GGA-PBEsol predicts that GaB3P4 (Amm2) (Ima2 configuration) (remark: doubtful: the gap is so narrow that the bands may be crossed or inverted) has a computed energy band gap of 0.11 eV. HSE06@PBE predicts that Mg2Cd2SSeTe2 (Pmm2) (+1% biaxial strain in the (001) plane, other dimensions held) has a computed energy band gap of 1.84 eV. r²SCAN predicts that In2GaP2Bi (P3m1) (-0.5% biaxial strain in the (0001) plane) has a computed energy band gap of 0.00 eV. HSE predicts that AlCl3 (Pm-3m) has a computed energy band gap of 1.73 eV. HSE06@PBE gives In4GaP5 (Imm2) a computed energy band gap of 1.48 eV. As measured, Ga0.2In0.8P (alloy, F-43m) has a band gap of 1.54 eV (single crystal, 300 K, direct, absorption). HSE06@PBE gives MgBr2 (R-3m) a computed energy band gap of 5.57 eV. Experimentally, MgBr2 (P-3m1) has a band gap of 8.2 eV. GW (G0W0 from PBE) gives ZnSe (P6_3mc) (fixed ZnS cell) a computed energy band gap of 2.97 eV. Experimentally, unstrained ZnSe (wurtzite, P63mc) has a band gap of 2.83 eV (300 K). GW (G0W0 from PBE) predicts that Cu2InAlO4 (P-3m1) has a computed energy band gap of 1.80 eV. HSE predicts that Hf2ZrTiO8 (P2/m) (+1.5% [001] uniaxial strain, lateral dimensions fixed) has a computed energy band gap of 3.85 eV. GGA-PBE gives rutile TiO2 (P42/mnm) (-3% biaxial strain in the (001) plane) a computed energy band gap of 1.96 eV. In experiments on unstrained TiO2 (rutile, P42/mnm), the band gap is 3.0 eV. HSE gives Bi3SbTe6 (Pm) (+2.4% [100] uniaxial strain, lateral dimensions fixed) a computed energy band gap of 0.67 eV. r2SCAN+rVV10 predicts that CdCl2-type CoCl2 (-1.6% uniaxial strain parallel to [11-20]) has a computed energy band gap of 1.54 eV. When unstrained CoCl2 (R-3m) is measured, the optical gap is 3.35 eV (single crystal, charge-transfer absorption edge).